First-principles data

## FeCo3PdNi3 (P-4m2), uniaxial strain ε = +2.4% along [001]
DFT-PBEsol results
lattice constant a: 3.513 Å
lattice constant c: 7.211 Å
density: 9.612 g/cm³
mean distance to the nearest neighbour: 2.472 Å
shortest distance from Co to its first shell of neighbours: 2.466 Å
longest distance from Co to its first shell of neighbours: 2.568 Å

## Ta3SiC4 (P-43m)
DFT-PBEsol results
lattice constant a: 4.705 Å
density: 9.871 g/cm³
mean distance to the nearest neighbour: 1.976 Å
shortest distance from Ta to its first shell of neighbours: 2.082 Å
longest distance from Ta to its first shell of neighbours: 2.082 Å

## orthorhombic tridymite (SiO2) (C2221), +0.75% biaxial strain in the (001) plane
DFT-PBEsol results
lattice constant a: 5.037 Å
lattice constant b: 8.949 Å
lattice constant c: 8.318 Å
density: 2.129 g/cm³
mean distance to the nearest neighbour: 1.615 Å
shortest distance from Si to its first shell of neighbours: 1.610 Å
observed: SiO2 (C2221): a = 5.034, b = 8.755, c = 8.212 Å (diffraction, on the paper's own axes); unstrained SiO2 (α-tridymite, C2221): density = 2.26 g/cm³

## MnFeCo2 (P2/m), biaxially strained by +1.2% in the (010) plane
DFT-PBEsol results
lattice constant a: 2.458 Å
lattice constant b: 3.915 Å
lattice constant c: 4.670 Å
density: 8.557 g/cm³
mean distance to the nearest neighbour: 2.404 Å
shortest distance from Fe to its first shell of neighbours: 2.399 Å

## Ce3HfO8 (P4/mmm), under 3 GPa
DFT-PBE results
lattice constant a: 3.766 Å
lattice constant c: 10.73 Å
density: 7.931 g/cm³
mean distance to the nearest neighbour: 2.297 Å
shortest distance from O to its first shell of neighbours: 2.248 Å
longest distance from O to its first shell of neighbours: 2.759 Å

## wurtzite beryllium sulphide (P63mc)
DFT-PBE results
lattice constant a: 3.439 Å
lattice constant c: 5.667 Å
density: 2.350 g/cm³
mean distance to the nearest neighbour: 2.110 Å
shortest distance from S to its first shell of neighbours: 2.110 Å
longest distance from S to its first shell of neighbours: 2.120 Å
observed: BeS (cubic, F-43m): density = 2.36 g/cm³ (298 K)

## TiRuAl2 (Fm-3m), under 4.5 GPa
DFT-PBEsol results
lattice constant a: 6.071 Å
density: 6.023 g/cm³
mean distance to the nearest neighbour: 2.629 Å
mean distance from the Ru site to its 8 nearest neighbours: 2.629 Å

## Co2Ni3Si10 (Immm), biaxially strained by -2% in the (001) plane
DFT-PBEsol results
lattice constant a: 3.701 Å
lattice constant b: 5.229 Å
lattice constant c: 19.17 Å
density: 5.145 g/cm³
mean distance to the nearest neighbour: 2.271 Å
shortest distance from Ni to its first shell of neighbours: 2.273 Å

## Ga3AlN3Sb (P3m1), biaxially strained by +3% in the (0001) plane
rev-vdW-DF2 results
lattice constant a: 3.262 Å
lattice constant c: 13.84 Å
density: 5.208 g/cm³
mean distance to the nearest neighbour: 2.059 Å
shortest distance from Al to its first shell of neighbours: 1.901 Å
longest distance from Al to its first shell of neighbours: 1.959 Å

## CaMgGe (F-43m), biaxially strained by -1% in the (111) plane
DFT-PBEsol results
lattice constant a: 6.684 Å
density: 3.048 g/cm³
mean distance to the nearest neighbour: 2.883 Å
shortest distance from Mg to its first shell of neighbours: 2.879 Å
longest distance from Mg to its first shell of neighbours: 2.939 Å
strain normal to the (111) plane: 0.725 %

## beta-silicon nitride
DFT-PBEsol results
lattice constant a: 7.621 Å
lattice constant c: 2.908 Å
density: 3.185 g/cm³
mean distance to the nearest neighbour: 1.735 Å
shortest distance from Si to another atom: 1.732 Å
observed: a = 7.608, c = 2.91 Å (β), density = 3.1 g/cm³ (β, ceramic, hot-pressed)

## cubic calcium titanium oxide
DFT-PBEsol results
lattice constant a: 3.849 Å
density: 3.960 g/cm³
mean distance to the nearest neighbour: 2.084 Å
shortest distance from Ti to its first shell of neighbours: 1.924 Å
longest distance from Ti to its first shell of neighbours: 1.924 Å
observed: a = 3.897 Å (cubic perovskite); CaTiO3 (perovskite, Pnma): density = 4.0439 g/cm³ (X-ray)